HSE06 predicts that β-potassium ditelluride (P6_3/mmc, no. 194) has a calculated VBM–CBM gap of 1.4 eV.

r2SCAN gives Sc2V3O8 (C2/m) a magnetization M of 0.0 μB/atom.

r²SCAN+rVV10 predicts that In2TeS2 (Cc, no. 9) has a cell volume per atom of 29 A^3/atom.

r2SCAN predicts that TiS2 (P-3m1) (no spin) has a cell volume per atom of 20 A^3/atom. Experimentally, TiS2 (P-3m1) has a volume of 19.14 Å³/atom (diffraction).

derived from G0W0 from HSE06 predicts that ZnAlSbTe (R3m, no. 160) has a G0W0 correction to the HSE06 band gap of 0.43 eV.

r²SCAN+rVV10 gives Ag4Hg3Sn2Se9 (P1, no. 1) a cell volume per atom of 27 A^3/atom.

HSE06 predicts that Ba3SiI2 (Fddd, no. 70) has a calculated Eg (direct) of 0.64 eV.

r2SCAN gives filled skutterudite LaFe4As12 (Im-3) a modulus of rigidity (G) of 97 GPa and an elastic modulus (E) of 229 GPa.

HSE06 gives LiPdH3 (Pm-3m, no. 221) a calculated VBM–CBM gap of 0.0 eV.

r2SCAN gives BaFe2P2 (I4/mmm) (no spin) an enthalpy of formation of -0.7 eV/atom.

AFQMC on the volume (with the RPA's size correction) gives NaCaP (F-43m, no. 216) a B0 (AFQMC) of 41.6 GPa, an equilibrium volume V0 from auxiliary-field QMC of 25.73 A^3/atom and a relative AFQMC correction to the equilibrium volume of 0.9 %.

PBEsol+DMFT at 600 K with a fixed double counting, paramagnetic predicts that Mg6Ni (P-1, no. 2) has a PM-state E_gap (DMFT) of 0.0 eV, a DMFT mass enhancement of 1.06, a Sommerfeld parameter γ per f.u. in dynamical mean-field theory (DMFT) of 5.3 mJ/(mol K²), a largest equal-time local moment along one axis in DMFT of 0.83 μB and a maximum persistent local magnetic moment along one axis in the paramagnetic state (DMFT) of 0.03 μB.

r2SCAN predicts that Sc3FeAl3Ge2 (P-62m, no. 189) has a volumetric mass density of 4.53 g cm⁻³, an E_hull (compound itself excluded from the hull) of -27 meV atom⁻¹, an E_coh of 4.61 eV/atom and a Fermi-level density of states of 0.16 per eV per atom.

r2SCAN gives palmierite-type Ba3Nb2O8 (R-3m, no. 166) a bulk modulus of 74 GPa.

HSE06 predicts that Ba2P2Se6 (P21/c) has a calculated VBM–CBM gap of 3.2 eV.

r2SCAN gives ScIn3S6 (R3, no. 146) a modulus of rigidity (G) of 30 GPa and an elastic modulus (E) of 80 GPa.